BiCuS2 [R-3m] by r2SCAN → atomic volume 27.2 Å^3/atom; vs measured: BiCuS2 (Pnma): volume = 21.81 Å³/atom (diffraction)
In6Y(101) surface [P4/nbm], film 7.7 angstroms in thickness by HSE06 (remark: doubtful: it includes the strain energy of another functional's geometry) → specific surface energy 0.52 J m-2
TiNb3C2Ge2(11-20) surface [P3m1], film 6.3 angstroms in thickness by HSE06 (remark: doubtful: it includes the strain energy of another functional's geometry) → specific surface energy 2.42 J m-2
PbAg2Br4(010) surface [C2/m], film 11.2 angstroms in thickness by PBEsol → ionisation energy 5.90 eV
Al6Ni4CoRh [Pmm2], Au incorporated on the Ni sublattice (site 4 of 4), on 1 of 8 sublattice sites by HSE12s → density of electronic states g(E) within roughly 0.4 eV on either side of the Fermi level 0.214 states/eV per atom, spin polarization around the Fermi energy 3.79 %, net spin magnetisation per cell 5.485 μB, maximum site-projected spin moment 1.710 μB
CuScCaSe3(001) surface [P21/m], film 16.9 angstroms in thickness by PBEsol → conduction band minimum below the vacuum level 4.53 eV
AlNb4SiC2 [P-6m2] by HISS → density of electronic states g(E) within roughly 0.2 eV on either side of the Fermi level 0.255 states/eV per atom
Bi2Ge3O9 [P63/m], Se substituting for Ge, 1 in 6 by PBEsol → energy of substitution 3.64 eV
Zn2NBr [Pna21], (100) surface, 9.3 Å film by PBEsol → specific surface energy 0.66 J m-2
Sn3CaBa4O12 [Im-3m], neutral vacant O site (next to 2 Sn), cell size N_atoms = 40 by HSE06 → density of electronic states g(E) within roughly 0.4 eV on either side of the Fermi level 0.563 states/eV per atom
HgPH3 [P21/m], 2D sheet, 2L by LDA → ionisation energy 5.10 eV
CdSnAsSb [I212121] by PET-OMAD-S+D3(BJ) (machine-learned potential) → incompressibility 52 GPa
Mg6SeS5 [Pm] by r2SCAN → electron effective mass 0.27 m_e
BiCaTe2Br [C2/m] by r2SCAN+D3(BJ) (remark: doubtful: it includes the strain energy of another functional's geometry) → heat of formation -1.18 eV/atom
PtSnVS6 [Cm], 2D sheet, 1 monolayer by HSE06+D3(BJ) → magnetic moment per atom 0.11 μB per atom
ScOBr, Ti substituting for Sc in a sheet, 1 in 8 by HSE06 → ionisation energy 6.56 eV